DFT results

CuCrS2 (#160)
functional: LDA
largest local spin magnetic moment μ_spin: 3.101 μB
expt.: ordered moment = 2.37 μB (for Cr, by neutron diffraction)

bcc Fe (Im-3m), neutral H interstitial, 32-atom cell
functional: PBEsol
remark: doubtful
largest local spin magnetic moment μ_spin: 2.171 μB

ReAg2Cl6 (#148), freestanding sheet, 2L
functional: LDA
largest local spin magnetic moment μ_spin: 1.623 μB

2H-BaMnO3 (#194)
functional: PBEsol
largest local spin magnetic moment μ_spin: 2.675 μB
expt.: ordered moment = 1.31 μB (for Mn, 1.7 K, neutron powder diffraction)

NaCrSe2 (R-3m), (11-20) surface, 7.3 Å film
functional: PBE
largest local spin magnetic moment μ_spin: 3.453 μB

Ge23AsSi8 (#156)
functional: LDA
remark: doubtful
largest local spin magnetic moment μ_spin: 0.000 μB

hexagonal perovskite RbNiCl3
functional: HSE06
remark: not the ground state
largest local spin magnetic moment μ_spin: 1.589 μB
expt.: ordered moment = 1.2 μB (for Ni, neutron diffraction)

MnFeIn4O8 (F-43m)
functional: PBEsol
remark: not the ground state
largest local spin magnetic moment μ_spin: 4.295 μB
mixing energy relative to FeIn2O4 and MnIn2O4 in the Fd-3m structure: 1.078 meV atom⁻¹

MnHgTe2 (#160), (11-20) face, 9.1 Å slab
functional: PBE
remark: not the ground state
largest local spin magnetic moment μ_spin: 4.227 μB

Sc2PbSnO6 (#146), Ti_{Sc} center (site 1 of 2), 1 out of 6
functional: PBEsol
remark: doubtful
largest local spin magnetic moment μ_spin: 0.331 μB

corundum V2O3, (0001) face, 4.7 Å slab
functional: PBEsol
remark: doubtful
largest local spin magnetic moment μ_spin: 1.887 μB

PbNiI4 (#12), freestanding sheet, 1-layer
functional: rev-vdW-DF2
largest local spin magnetic moment μ_spin: 1.253 μB

VNiSi (#216), (110) face, 3.9 Å slab
functional: PBE
largest local spin magnetic moment μ_spin: 0.838 μB

Li6VCl8 (#225)
functional: rSCAN
largest local spin magnetic moment μ_spin: 2.643 μB

TiZr2NbO8 (#47)
functional: rSCAN
largest local spin magnetic moment μ_spin: 0.437 μB

TiVO4 (#119), (100) face, 7.5 Å slab
functional: r2SCAN
largest local spin magnetic moment μ_spin: 0.839 μB

KCrAs2S7 (#5)
functional: r2SCAN
largest local spin magnetic moment μ_spin: 2.884 μB

CoCl2 (#164), freestanding sheet, 2L
functional: HSEsol
largest local spin magnetic moment μ_spin: 2.660 μB

CoFe2 (#65), (010) face, 5.9 Å slab
functional: LDA
largest local spin magnetic moment μ_spin: 2.679 μB

GeSi5N8 (I-4), neutral Si vacancy (site 1 of 2), 28-atom cell
functional: PBE
remark: doubtful
largest local spin magnetic moment μ_spin: 0.480 μB

SrFe2P4O14 (P-1), neutral Fe vacancy (site 2 of 2), 42-atom cell
functional: PBE
remark: not the ground state
largest local spin magnetic moment μ_spin: 3.731 μB

NaCl-type CsCl, Te_{Cl} center, 1 out of 16
functional: PBE
remark: doubtful
largest local spin magnetic moment μ_spin: 0.424 μB

Sn3SSe5, Sb_{Se} center (site 3 of 5) in a sheet, 1 out of 15
functional: r2SCAN
largest local spin magnetic moment μ_spin: 0.180 μB

Li2ReCl6 (#148), freestanding sheet, 1-layer
functional: LDA
largest local spin magnetic moment μ_spin: 2.205 μB

Cr2SbTe (P-6m2), (11-20) surface, 8.0 Å film
functional: HSE06
largest local spin magnetic moment μ_spin: 3.869 μB

EuSrAsI (#160)
functional: r2SCAN
largest local spin magnetic moment μ_spin: 6.555 μB

Nb3VS4Se4, freestanding sheet
functional: HSE03
largest local spin magnetic moment μ_spin: 2.027 μB

VPtSi (#216), (110) face, 4.1 Å slab
functional: PBE
largest local spin magnetic moment μ_spin: 1.077 μB

ordered Hf0.5Ti0.5O2 (#119), N_{O} center (next to 2 Hf and 1 Ti), 1 out of 20
functional: PBE
remark: doubtful
largest local spin magnetic moment μ_spin: 0.543 μB

rhombohedral CrBr3
functional: r²SCAN+rVV10
largest local spin magnetic moment μ_spin: 3.044 μB
expt.: ordered moment = 2.74 μB (for Cr, extrapolated to 0 K, by neutron diffraction, on a powder)

cubic SrTiO3, neutral V_{Sr} center, supercell of 40 atoms
functional: PBE
largest local spin magnetic moment μ_spin: 0.001 μB

K2ReI4Cl2 (I4/mmm)
functional: HSE06
largest local spin magnetic moment μ_spin: 2.686 μB